With r²SCAN, we obtain for La2(SeO4)3 (lanthanum(III) selenate) (space group R-3c, #167) a mean atomic volume of 22 Å³/atom. With r2SCAN+rVV10, we obtain for RbLi2Au2Sb2 (space group R-3m, #166) a mean atomic volume of 25 Å³/atom. With r2SCAN+U, we obtain for CeAm2TaO6 (space group P2_1/c, #14) a mean atomic volume of 15 Å³/atom. Calculations on Ti2VCl6 (space group C2/m) with r2SCAN+U+rVV10 yield a mean atomic volume of 22 Å³/atom. With r²SCAN, we obtain for La3MgFe8 (space group R3m, #160) a mean atomic volume of 17 Å³/atom. Calculations on La12Ru6Bi (space group Im-3, #204) with r²SCAN yield a mean atomic volume of 29 Å³/atom. Calculations on EuMg5As4 (space group P-3m1) with r²SCAN yield a mean atomic volume of 23 Å³/atom. With r2SCAN+rVV10, we obtain for Hg2ReO5 (space group P-1, #2) a mean atomic volume of 17 Å³/atom. With r2SCAN+rVV10, we obtain for C6H10Ba2O12S2 (space group P2_1/m, #11) a mean atomic volume of 11 Å³/atom. Measurements on C6H10Ba2O12S2 (P21/m) find a volume of 11.31 Å³/atom (295 K, diffraction). With r2SCAN+U, we obtain for K2NiPd2O6 (space group C2/m, #12) a mean atomic volume of 13 Å³/atom. Calculations on CaRu2Ga2B (space group P4/mmm, #123) with r²SCAN yield a mean atomic volume of 16 Å³/atom. With r2SCAN+rVV10, we obtain for Cu2Ga2Se7Cl8 (space group C2/c, #15) a mean atomic volume of 27 Å³/atom. Calculations on V2Co3Ir3 (space group Pmmm) with r²SCAN yield a mean atomic volume of 13 Å³/atom. With r2SCAN+rVV10, we obtain for NaHgPS4 (space group I-4, #82) a mean atomic volume of 26 Å³/atom. With r2SCAN+U, we obtain for Mg2NiWO6 (space group P2_1/c, #14) a mean atomic volume of 10 Å³/atom. Calculations on InVBr3 (space group Pnma) with r2SCAN+U+rVV10 yield a mean atomic volume of 28 Å³/atom.